With DFT (r2SCAN), we obtain for rhombohedral CaRuO3 (No. 167) a mean density of states in a window of roughly ±0.2 eV centred on E_F of 0.296 states/eV per atom and a near-E_F spin polarization of -99.93 %.
With SOGGA, we obtain for Nb(Sc) (8-fold site) in hexagonal Sc5Si3 (No. 193) (1 in 30) (remark: doubtful: it includes the strain energy of another functional's geometry) a substitutional energy of 0.32 eV.
Calculations on Te(Br) in triclinic AuSe6Br2 (No. 2) (1 in 6) with r2SCAN+D3(BJ) yield a mean density of states in a window of roughly ±0.4 eV centred on E_F of 0.251 states/eV per atom.
Calculations on chalcopyrite CdGeP2 (No. 122) with DFT (PBEsol) yield a second-order elastic constant C44 of 49.74 GPa, a ν (Hill average) of 0.286, a polycrystalline P-wave velocity of 5.191 km s⁻¹, a v_t (polycrystal) of 2.840 km s⁻¹ and a Θ_D (elastic) of 335.6 K. Experimentally, it has a Debye temperature of 340 K.
With evGW0@r2SCAN, we obtain for As(S) (site 2 of 3) in monoclinic ordered SiS1.5Se0.5 (No. 8) (1 in 24) a computed widest band gap in the vicinity of the Fermi level of 2.491 eV and a computed electronic gap between occupied and empty levels of 2.491 eV.
With hybrid DFT (HSE06), we obtain for the orthorhombic Sr2HgAsSb (010) surface (No. 36) (16.7 Å film) an average distance from each atom to its closest neighbor of 2.907 Å, a film thickness measured between the outermost atomic centers of 15.07 Å and a minimum nearest-neighbour distance of 2.678 Å.
With r2SCAN+D3(BJ), we obtain for Zr(In) in Bi2Te3-type In2Te3 (1 in 14) a substitutional energy of -1.83 eV.
With DFT (r2SCAN), we obtain for C(N) (next to 2 Ga and 2 In) in monoclinic In2Ga2AlN5 (No. 8) (1 in 25) a substitutional energy of 3.27 eV.
Calculations on the hexagonal SrPt3Si2 (10-10) surface (No. 194) (3.6 Å film) with DFT (r2SCAN) yield a surface energy per unit area of 1.56 J/m².
Calculations on neutral Va(H) in tetragonal LiOH (No. 129) (24-atom cell, from the pure elements) with MACE-MPA-0 (machine-learned potential) (remark: doubtful: it includes the strain energy of another functional's geometry) yield a defect formation enthalpy ΔH_f of 3.26 eV.
With MS-PBEl, we obtain for a neutral Pd vacancy (site 3 of 5) in MnPd14Ag (P4/mmm) (32-atom cell, from the pure elements) (remark: doubtful: it includes the strain energy of another functional's geometry) a defect formation enthalpy ΔH_f of 1.59 eV.
Calculations on YNiGe (Pnma) with DFT (r2SCAN) yield a mean density of states in a window of roughly ±0.4 eV centred on E_F of 0.537 states/eV per atom.